DFT results

## Ba<sub>3</sub>Ti<sub>2</sub>NbO<sub>9</sub> (P-3m1, trigonal)
SevenNet-l3i5 (machine-learned potential) results
E<sub>f</sub>: -3.0 eV/atom

## BiSb<sub>3</sub>Se<sub>3</sub>Te<sub>3</sub> (Cm, monoclinic), freestanding sheet, number of layers: 1
PBE+D3(BJ) results
E<sub>f</sub>: -0.2 eV/atom

## TiSi (Cmmm)
PBE results
remark: doubtful: it includes the strain energy of another functional's geometry
E<sub>f</sub>: -0.5 eV/atom
observed: TiSi (Pnma): formation enthalpy -0.824 eV/atom

## La<sub>2</sub>Zr<sub>2</sub>O<sub>7</sub> pyrochlore
PBEsol results
E<sub>f</sub>: -3.6 eV/atom
observed: formation enthalpy -4102 kJ/mol (powder, 298 K, high-temperature oxide melt drop solution calorimetry)

## Sn2AsBr (Pmn2_1, no. 31), 2D sheet, 1L
rev-vdW-DF2 results
E<sub>f</sub>: -0.4 eV/atom

## ordered Mg0.5Cd0.5Cl2 (C2/m), 2D form, 1L
PBEsol+D3(BJ) results
remark: doubtful: it includes the strain energy of another functional's geometry
E<sub>f</sub>: -1.5 eV/atom

## SnSe2 (P6222)
PBE results
E<sub>f</sub>: -0.2 eV/atom
observed: SnSe2 (P-3m1): formation enthalpy -0.4308 eV/atom (298 K)

## Zr<sub>2</sub>Sn<sub>2</sub>Se<sub>5</sub>S<sub>3</sub>, freestanding sheet
LDA results
remark: doubtful: it includes the strain energy of another functional's geometry
E<sub>f</sub>: -0.8 eV/atom

## MnZnSe<sub>2</sub> (P3m1, trigonal)
PBEsol results
E<sub>f</sub>: -0.4 eV/atom

## GeSi<sub>2</sub>C<sub>2</sub>Sn (Imm2, orthorhombic)
PET-OMat-S (machine-learned potential) results
E<sub>f</sub>: 0.2 eV/atom

## LiGaO2 (Pna21)
MACE-MPA-0 (machine-learned potential) results
E<sub>f</sub>: -2.2 eV/atom

## W<sub>4</sub>NbMoC<sub>6</sub> (Cm, monoclinic)
PBEsol results
E<sub>f</sub>: -0.2 eV/atom

## SnGeTe2 (R3m)
SevenNet-l3i5 (machine-learned potential) results
E<sub>f</sub>: -0.2 eV/atom

## BAlAsSb (R3m, rhombohedral)
PBE+rVV10L results
remark: doubtful: it includes the strain energy of another functional's geometry
E<sub>f</sub>: 0.1 eV/atom

## Pb<sub>4</sub>HfZr<sub>3</sub>S<sub>12</sub> (Pm, monoclinic)
r²SCAN results
remark: doubtful: it includes the strain energy of another functional's geometry
E<sub>f</sub>: -1.4 eV/atom

## HfPtS<sub>4</sub> (P2/m, monoclinic), freestanding sheet, number of layers: 1
PBE+D3(BJ) results
E<sub>f</sub>: -0.9 eV/atom

## Co2NiCl5Br (Cm)
vdW-DF2 results
E<sub>f</sub>: -0.9 eV/atom

## HfWO<sub>4</sub> (Cmmm, orthorhombic)
LDA results
remark: doubtful: it includes the strain energy of another functional's geometry
E<sub>f</sub>: -2.9 eV/atom

## LiAgF<sub>2</sub> (I-42d, tetragonal)
PBE results
E<sub>f</sub>: -1.9 eV/atom

## Sn<sub>2</sub>Ge<sub>3</sub>Si<sub>3</sub> (Cm, monoclinic)
SevenNet-l3i5 (machine-learned potential) results
E<sub>f</sub>: 0.1 eV/atom

## In<sub>4</sub>GaSb<sub>3</sub>As<sub>2</sub> (Cm, monoclinic)
rSCAN results
remark: doubtful: it includes the strain energy of another functional's geometry
E<sub>f</sub>: -0.3 eV/atom

## TiMoFe2 (P4/mmm)
LDA results
remark: doubtful: it includes the strain energy of another functional's geometry
E<sub>f</sub>: -0.1 eV/atom

## TiSiC<sub>2</sub> (R3m, rhombohedral)
PBE results
E<sub>f</sub>: -0.1 eV/atom

## 2H-MoTe<sub>2</sub> (P6<sub>3</sub>/mmc, hexagonal), freestanding sheet, number of layers: 1
MACE-MPA-0 (machine-learned potential) results
remark: doubtful: it includes the strain energy of another functional's geometry
E<sub>f</sub>: -0.3 eV/atom

## CoNiAl2 (P21)
r²SCAN results
remark: doubtful: it includes the strain energy of another functional's geometry
E<sub>f</sub>: -0.5 eV/atom

## SeS<sub>3</sub> (Im-3m, cubic)
rev-vdW-DF2 results
E<sub>f</sub>: 0.2 eV/atom

## Zr<sub>5</sub>C<sub>2</sub>N<sub>3</sub> (R-3m, rhombohedral)
RPBE results
remark: doubtful: it includes the strain energy of another functional's geometry
E<sub>f</sub>: -1.3 eV/atom

## SnBiSbTe<sub>4</sub> (R3m, rhombohedral)
LAK results
remark: doubtful: it includes the strain energy of another functional's geometry
E<sub>f</sub>: -0.1 eV/atom

## Cs2PtCl3I3 (R3m)
SevenNet-l3i5 (machine-learned potential) results
E<sub>f</sub>: -1.1 eV/atom

## BaPbTi<sub>2</sub>O<sub>6</sub> (Imm2, orthorhombic)
revPBE results
E<sub>f</sub>: -2.7 eV/atom

## HfZrO<sub>4</sub> (Pban, orthorhombic)
vdW-DF-C09 results
remark: doubtful: it includes the strain energy of another functional's geometry
E<sub>f</sub>: -3.8 eV/atom

## LaYRe4Si2C2 (Amm2)
PET-OMat-S (machine-learned potential) results
E<sub>f</sub>: -0.5 eV/atom